Simulation summary

Task: estimate the HSEsol result for GeSc4Te7 (P-3m1).
Answer: computed band gap 1.1 eV

Task: estimate the GGA-PBEsol result for Ti3Nb2WN6 (Cmmm).
Answer: length of lattice vector a 4.280 Å, lattice parameter b 12.87 Å, cell parameter along the c axis 4.286 Å, D_calc 8.405 g/cm3 and mean nearest-neighbour (NN) spacing 2.136 Å

Q: What does Stillinger-Weber (force field) give for zinc-blende CdTe (remark: without LO-TO splitting)?
A: The maximum zone-center phonon frequency (no LO-TO splitting) is 204 cm^-1.
Experimentally, it has a highest zone-centre phonon of 141 cm⁻¹ (Raman scattering).

Task: estimate the PW91 result for MoW3Ge2Si6 (C2/m).
Answer: DOS near EF (about ±0.4 eV) 0.154 states/eV per atom

Q: What does MACE-MPA-0 (machine-learned potential) give for SnSi3 (R3m)?
A: The V/N is 24 Å³ per atom.

Task: estimate the GGA-PBE result for WTiO4 (Cmmm) (+3% uniaxial strain along [010], other dimensions held).
Answer: DOS near EF (about ±0.2 eV) 0.635 states/eV per atom, E_strain 12.13 meV per atom and σ (uniaxial, tension positive) 11.42 GPa

Q: What does LDA give for Ti2BiNaO6 (P4mm) (remark: doubtful)?
A: The harmonic mean of the directional hole effective masses is 1.560 m_0.

Task: estimate the GGA-PBE result for RuNiSi4 (R-3m) (remark: doubtful: it includes the strain energy of another functional's geometry).
Answer: E_f -0.3 eV per atom

Q: What does GGA-PBE give for Cd3Al (I4/mmm) (at 8 GPa)?
A: The DOS near EF (about ±0.2 eV) is 0.340 states/eV per atom and the average electron speed at the Fermi level is 13.57 10⁵ m/s.

Task: estimate the rev-vdW-DF2 result for W4Se5Te3 (Cm) (under biaxial strain of +1.6% in the (100) plane) (remark: doubtful).
Answer: average electron effective mass 0.50 m_0

Task: estimate the GGA-PBEsol result for Sn3TiS8 (R-3m).
Answer: harmonic mean of the directional hole effective masses 0.958 m_0

Task: estimate the GGA-PBEsol result for layered perovskite Sr2MoO4 (I4/mmm) (at 3 GPa).
Answer: V/N 14 Å³ per atom

Task: estimate the r²SCAN result for AuPt (R-3m).
Answer: DOS near EF (about ±0.2 eV) 0.529 states/eV per atom and average electron speed at the Fermi level 6.988 10⁵ m/s

Q: What does MS2 give for GaAl5N6 (P31m) (-3% [0001] uniaxial strain)?
A: The computed smallest valence-to-conduction band gap at the same k-point is 4.020 eV.

Task: estimate the GGA-PBEsol result for CsTlCl3 (Fm-3m) (+1% uniaxial strain along [110]) (remark: doubtful).
Answer: average electron effective mass 0.25 m_0

Q: What does HSE06+D3(BJ) give for CsSnF3 (Pm-3m)?
A: The computed smallest valence-to-conduction band gap at the same k-point is 2.572 eV.

Task: estimate the PET-OMat-S (machine-learned potential) result for TaC (P63/mmc) (optimized from the NiAs prototype).
Answer: bulk modulus 279 GPa
Experiment gives TaC (Fm-3m) a bulk modulus of 330 GPa (298 K, isothermal).

Q: What does LDA give for Sr2LaNbO6 (Pmm2) (+3% biaxial strain in the (001) plane) (remark: doubtful)?
A: The harmonic mean of the directional hole effective masses is 1.783 m_0.

Q: What does BLYP give for As2GaN3 (P3m1) (remark: doubtful: it includes the strain energy of another functional's geometry)?
A: The E_f is 0.4 eV per atom.

Q: What does GGA-PBEsol give for ZnHgS2 (P3m1) (in the HgZnSe2 lattice) (remark: without LO-TO splitting)?
A: The maximum zone-center phonon frequency (no LO-TO splitting) is 259 cm^-1.

Q: What does GGA-PBE give for AlBN2 (R3m) (under biaxial strain of +0.5% in the (0001) plane)?
A: The computed band gap is 3.2 eV.

Task: estimate the GGA-PBE result for BiInS2Te (Imm2) (at 2 GPa).
Answer: length of lattice vector a 7.098 Å, lattice parameter b 7.211 Å, cell parameter along the c axis 11.97 Å, D_calc 5.589 g/cm3, mean nearest-neighbour (NN) spacing 2.623 Å and shortest S–X distance (X in the first shell) 2.513 Å

Task: estimate the GGA-PBE result for Ni2V4B (Fd-3m).
Answer: largest atomic spin magnetic moment 0.170 μ_B

Task: estimate the LDA result for Al2TeSe (R3m) (in the Ga2TeSe lattice).
Answer: lowest Γ-point phonon frequency excluding acoustic modes (imaginary reported as negative) 57.05 cm^-1